Task: estimate the SevenNet-l3i5 (machine-learned potential) result for LiYbAg2Sb2 in P-3m1 (-3% biaxial strain in the (0001) plane).
Answer: energy relative to the unstrained cell 11.46 meV/atom and mean in-plane stress, positive in tension -2.699 GPa

Q: What does SCAN give for AlAu₂Pd₂ in I4/mmm?
A: The density of states within about 0.2 eV of the Fermi level is 0.281 states/eV per atom.

Q: What does r2SCAN+D3(BJ) give for AsBr₂La₂ in P-3m1?
A: The formation energy is -2.19 eV per atom.

Task: estimate the vdW-DF2 result for HfSSe in C2/m (at 3 GPa).
Answer: hole mass (harmonic mean over directions) 0.448 m_e

Q: What does PBEsol+DMFT give for Cr₂GeMnS₆ in R3 (ordering with R3 symmetry, 25% of pairs unlike)?
A: The largest lasting moment of a d shell in the paramagnet is 4.281 μB and the largest instantaneous moment of a d shell is 4.350 μB.

Task: estimate the SevenNet-l3i5+D3(BJ) (machine-learned potential) result for Cd3SSe2 in P3m1 (+2.4% uniaxial strain along [0001]).
Answer: volume 27.8 Å³ per atom

Task: estimate the PBEsol+D3(BJ)-ATM+SOC result for InSb₂Sn in P4/mmm ((001) biaxial strain, ε = -3%).
Answer: mean in-plane stress, positive in tension -6.602 GPa

Q: What does EV93 give for MoO3-II in P21/m (+1.5% shear strain between [100] and [010])?
A: The calculated smallest direct gap is 2.873 eV.
Experimentally, MoO3 (orthorhombic alpha-MoO3, Pnma) has a smallest direct gap of 3.2 eV (nanostructure, diffuse reflectance spectroscopy).